DFT results

Within r2SCAN+D3(BJ), C2H12In2N2 (space group P21/c) is found to have an energy of formation of 0.0 eV/atom.

monoclinic Cd$_{4}$Hg$_{2}$SeTe$_{5}$ (space group Cm) was studied in DFT (PBEsol), where its volume equals 33 Å³/atom.

When unstrained MnO2 (P42/mnm) is measured, the ordered moment is 2.34 μB (for Mn). Within DFT (PBEsol), orthorhombic MnO$_{2}$ (manganese(IV) oxide) (space group Pnnm) (biaxial ε$_{∥}$ = +0.5%, (001) plane) is found to have a density of states within about 0.2 eV of the Fermi level of 0.250 states/eV per atom, a largest spin moment on one atom of 2.425 μB, an energy relative to the unstrained cell of 0.520 meV/atom and a mean in-plane stress, positive in tension of 2.185 GPa.

Within v2-sregTM, ZrPt7 (space group I4/mmm) is found to have a density of states within about 0.2 eV of the Fermi level of 0.896 states/eV per atom.

tetragonal Ba$_{7}$FeBi$_{2}$O$_{2}$ (space group I4/mmm) was studied in r2SCAN meta-GGA, where its volume equals 35 Å³/atom.

Within HSE06+D3(BJ), hexagonal Ti$_{2}$Se$_{3}$Te (space group P$\bar{6}$m2) (+1.2% strain applied along the [0001] axis) is found to have a computed band gap of 0.0 eV.

orthorhombic PbH$_{3}$Cl (space group Cmc2$_{1}$) (P = 1 GPa) was studied in GLLB-SC (remark: doubtful), where its hole mass (harmonic mean over directions) equals 1.531 m_e.

Within HISS, tetragonal LaMn$_{2}$SiGeC (space group P4mm) is found to have a computed band gap of 0.0 eV.

Within PET-MAD-S 1.6 (machine-learned potential), Y6Ag4AlGa (space group C2/m) is found to have a volume of 24 Å³/atom.

NbVBr6 (space group P-31m) was studied in rev-vdW-DF2, where its density of states within about 0.2 eV of the Fermi level equals 0.983 states/eV per atom, its spin polarisation near the Fermi level equals 6.28 % and its largest spin moment on one atom equals 2.087 μB.

Within LDA (VWN), cubic Na$_{2}$LiCoH$_{6}$ (space group Fm$\bar{3}$m) is found to have a mean electron mass of 0.85 m_e.

Within HSE06 hybrid DFT, AlGeP (space group P3m1) (remark: doubtful: it includes the strain energy of another functional's geometry) is found to have an energy of formation of -0.4 eV/atom.

Within r2SCAN meta-GGA, tetragonal CsKNa$_{2}$Hg$_{4}$P$_{4}$ (space group I4mm) is found to have a density of 5.828 g/cm³, a mean distance to the nearest neighbour of 2.930 Å, a lattice constant a of 6.296 Å and a mean distance from the Hg site to its 4 nearest neighbours of 2.764 Å.

Within r2SCAN meta-GGA, rhombohedral In$_{4}$AlN$_{4}$As (space group R3m) (-2.4% strain applied along the [0001] axis) is found to have a uniaxial stress, positive in tension of -5.029 GPa.

tetragonal CaCoCuSi$_{2}$ (space group I$\bar{4}$m2) was studied in r2SCAN meta-GGA, where its Poisson's ratio (Hill average) equals 0.265, its longitudinal speed of sound in a polycrystal equals 6.430 km/s, its transverse speed of sound in a polycrystal equals 3.638 km/s and its elastic Debye temperature equals 484.1 K.

tetragonal Mn$_{2}$RuGaN (space group P4/mmm) was studied in DFT-LDA (remark: doubtful: it includes the strain energy of another functional's geometry), where its energy of formation equals -0.3 eV/atom.

Mg2Hg3S2Te3 (space group R3m) was studied in MACE-MPA-0 (machine-learned potential), where its shear modulus (Hill average) equals 13.35 GPa, its Young's modulus (Hill average) equals 35.83 GPa, its elastic constant C11 equals 60.63 GPa, its elastic constant C12 equals 29.19 GPa, its elastic constant C13 equals 23.79 GPa and its elastic constant C33 equals 65.72 GPa.

In the lab, Nb2O5 (phase not stated) shows a band gap of 3.4 eV (n-type). Within HISS, N-niobia (biaxial ε$_{∥}$ = +2%, (001) plane) is found to have a computed band gap of 3.6 eV.

Within r2SCAN meta-GGA, tetragonal Ti$_{3}$RuCoCu (space group I4/mmm) (biaxial ε$_{∥}$ = +1.5%, (001) plane) is found to have a volume of 14 Å³/atom.

monoclinic Al$_{2}$Sn$_{2}$O$_{7}$ (space group C2/c) was studied in r2SCAN meta-GGA (remark: doubtful), where its hole mass (harmonic mean over directions) equals 1.731 m_e.

Within r2SCAN meta-GGA, rhombohedral Ca$_{2}$In$_{3}$MnS$_{8}$ (space group R$\bar{3}$m) is found to have a volume of 24 Å³/atom.

hexagonal Fe$_{3}$AlGe$_{2}$ (space group P6/mmm) (ferromagnetic configuration) was studied in DFT (PBEsol), where its density of states within about 0.4 eV of the Fermi level equals 0.654 states/eV per atom, its spin polarisation near the Fermi level equals -54.38 % and its largest spin moment on one atom equals 1.463 μB.

Within r2SCAN meta-GGA, tetragonal Ru$_{4}$Ir$_{5}$ (space group I4/mmm) is found to have an energy of formation of 0.0 eV/atom.

Within optB86b-vdW, orthorhombic Mg$_{2}$OS (space group Pmmn) is found to have a computed band gap of 3.3 eV.

Within GW (G0W0 from r2SCAN), NaLiGeTeO6 (space group R3) (+2% biaxial strain in the (0001) plane) is found to have a computed smallest direct gap of 6.025 eV.

Within DFT (PBEsol), PdPtSi (space group P4/nmm) is found to have an energy of formation of -0.7 eV/atom.

C2N2O6S2 (space group C2/c) (at 6 GPa) was studied in rVV10, where its lowest optical phonon at the zone centre (negative if imaginary) equals 80.53 cm⁻¹.

Within DFT (PBEsol), monoclinic Cs$_{4}$Se$_{2}$TeS$_{3}$ (space group Cc) (ordering with P1 symmetry, 62% of pairs unlike) (remark: doubtful: a label or description may not fit the structure that was computed) is found to have an energy of formation of -0.8 eV/atom.

monoclinic Hf$_{4}$Se$_{5}$S$_{3}$ (space group Pm) (ordering with Pm symmetry, 50% of pairs unlike) was studied in optB86b-vdW (remark: doubtful: it includes the strain energy of another functional's geometry), where its energy of formation equals -1.5 eV/atom.

monoclinic C$_{2}$H$_{6}$Hg$_{2}$O$_{6}$S$_{2}$ (space group C2/c) (P = 4.5 GPa) was studied in r2SCAN+D4 (remark: doubtful), where its hole mass (harmonic mean over directions) equals 2.031 m_e.

Within optB88-vdW, trigonal Cr$_{2}$PdTe$_{6}$ (space group P$\bar{3}$1m) (+1% strain applied along the [11$\bar{2}$0] axis) is found to have a computed band gap of 0.0 eV.

rhombohedral ScCuSe$_{2}$ (space group R$\bar{3}$m) was studied in DFT (PBEsol), where its volume equals 24 Å³/atom.